Crystal  Symmetry  System  Functional  Remark  Result  measured
L12 NbZn$_3$  Pm$\bar{3}$m  -  PET-OMat-S (machine-learned potential)  -  mean atomic volume 15.3 Å^3/atom  volume 15.22 Å³/atom (diffraction)
HgTe(110)  F$\bar{4}$3m  film thickness 11.5 Å  HSEsol  -  calculated smallest direct gap 0.955 eV  bulk HgTe (zincblende, F-43m): band gap 0.0 eV (298 K, zero-gap, direct)
As$_5$Ga$_6$P(010)  Cm  film thickness 6.1 Å  PBE+D3(BJ)  -  electron affinity (EA) 4.71 eV  -
ordered Hg$_{0.2}$Zn$_{0.8}$Te  Cm  neutral Zn vacancy defect (Vac$_{Zn}$) (site 4 of 4), 30 atoms per supercell  vdW-DF  doubtful  net magnetic moment of the simulation cell (spin only) 0.218 Bohr magnetons; maximum site-projected spin moment 0.026 Bohr magnetons  -
Hg2Zn2S3Se  P3m1  neutral Zn-on-Hg antisite (next to 1 S and 3 Se), 32-atom cell  DFT (r2SCAN)  -  calculated width of the largest electronic gap close to E$_F$ 0.329 eV; calculated electronic gap between occupied and empty levels 0.329 eV  -
O$_4$TaY(100)  P2$_1$  film thickness 5.1 Å  HSE06@PBE  -  calculated band gap E$_g$ 4.70 eV  O4TaY (P2/c): optical gap 5.1 eV (at an unstated temperature, from absorption and luminescence, on a powder)
Ge$_6$Si  C2/m  As atom occupying a Ge lattice site (As$_{Ge}$) (site 3 of 6), 1 of 36 replaced  DFT-PBEsol  doubtful: it includes the strain energy of another functional's geometry  ΔE$_{sub}$ 0.51 eV  -
GeSi5  Imm2  -  HSEsol  -  calculated smallest direct gap 1.596 eV  -
GaO$_6$Y$_3$  R3  -  DFT-PBEsol  -  effective mass of electrons 0.44 m_e  -
CrMo$_2$N$_4$V(11$\bar{2}$0)  P$\bar{3}$m1  film thickness 7.0 Å  revPBE  doubtful  vacuum work function 3.59 eV  -
BaO$_6$SrTi$_2$  R3m  N atom occupying an O lattice site (N$_{O}$) (5-fold site), 16.7% N doping  hybrid DFT (HSE06)  doubtful  calculated width of the largest electronic gap close to E$_F$ 0.382 eV  Ba0.5Sr0.5TiO3 (alloy, Pm-3m): optical gap 3.96 eV (film)
bcc Fe(110)  Im$\bar{3}$m  film thickness 22.0 Å  DFT (LDA)  doubtful: it includes the strain energy of another functional's geometry  specific surface energy 3.08 J m⁻²  Fe (Im-3m): mean surface energy 2 J/m²
ordered Mg$_{0.5}$Cd$_{0.5}$Te  R3m  vanadium atom occupying a Cd lattice site, biaxially strained by +0.75% in the (0001) plane ({111} in cubic notation), 14.3% replaced by vanadium  DFT-PBEsol  -  net magnetic moment of the simulation cell (spin only) 3 Bohr magnetons; maximum site-projected spin moment 2.459 Bohr magnetons  -
Al$_4$AsP$_2$Sb(11$\bar{2}$0)  R3m  film thickness 6.0 Å  r2SCAN+rVV10  -  specific surface energy 0.95 J m⁻²  -
MoSTe  Cm  -  PET-MAD-S 1.6+D3(BJ) (machine-learned potential)  -  E$_{form}$ -0.65 eV atom⁻¹  -
C49 TiSi2  Cmcm  (001) surface, 5.3 Å film  DFT-PBEsol  -  electronic density of states near the Fermi level (within about 0.2 eV) 0.455 states/eV per atom  -
CdSb$_2$Sn(11$\bar{2}$0)  R3m  film thickness 4.7 Å  PET-OMat-S (machine-learned potential)  -  specific surface energy 0.28 J m⁻²  -
Al$_3$Cu$_4$Ru$_3$  Pm  -  MS2  -  electronic density of states near the Fermi level (within about 0.4 eV) 0.561 states/eV per atom  -
θ-Al$_2$O$_3$  C2/m  -  HSE06@PBE  -  calculated band gap E$_g$ 6.49 eV  band gap 7.4 eV (θ)
1T-HfS2  P-3m1  Sc substituting for Hf, under +3% of biaxial strain in the (0001) plane, 1 in 9  PBE+D3(BJ)  -  lattice constant a 3.706 Å; unit-cell parameter c 5.606 Å; mean dopant–neighbour distance over the 6 closest atoms 2.590 Å; relative change in volume per atom -2.147 %  -
marcasite-type NiSb$_2$(010)  -  film thickness 15.9 Å  DFT-PBEsol  -  vacuum work function 4.53 eV  -
AlNi$_5$  C2/m  -  MACE-MPA-0 (machine-learned potential)  -  E$_{form}$ -0.25 eV atom⁻¹  -
In$_2$NP  P3m1  -  DFT (r2SCAN)  -  E$_{form}$ -0.04 eV atom⁻¹  -
Ge$_2$Nb  P3$_2$12  neutral Ge on the Nb site (Ge$_{Nb}$), 27-atom cell, Ge-rich growth conditions  DFT-PBE  -  formation enthalpy 2.37 eV  -
diamond-cubic Ge  Fd-3m  neutral Ge vacancy, 32-atom cell  GFN1-xTB (tight binding)  -  electronic density of states near the Fermi level (within about 0.4 eV) 0.284 states/eV per atom  -
Co$_2$Mn(0001)  P$\bar{3}$m1  film thickness 5.9 Å  PET-OMat-S (machine-learned potential)  -  specific surface energy 2.17 J m⁻²  -
Al$_3$O$_6$Ti  R3  -  optB88-vdW  -  calculated band gap E$_g$ 0.00 eV  -
Al$_2$CoCu  Cmmm  -  MACE-MPA-0 (machine-learned potential)  -  E$_{form}$ -0.23 eV atom⁻¹  -
CuAu-type BiNa(110)  -  film thickness 12.2 Å  DFT-PBE  -  mean distance to the closest neighbouring atom 3.373 Å; extent of the slab's atomic coordinates along the surface normal 10.36 Å; shortest nearest-neighbor distance 3.285 Å  -
AgCrSeTe  R3m  (11-20) surface, 3.8 Å film  DFT-PBEsol  -  maximum site-projected spin moment 3.264 Bohr magnetons  -
CaGa2C2  P2/m  (110) surface, 10.2 Å film  DFT-PBE  -  electronic density of states near the Fermi level (within about 0.2 eV) 0.240 states/eV per atom  -
Li2RhGa  F-43m  (110) surface, 6.3 Å film  DFT-PBE  doubtful  electronic density of states near the Fermi level (within about 0.2 eV) 0.221 states/eV per atom  -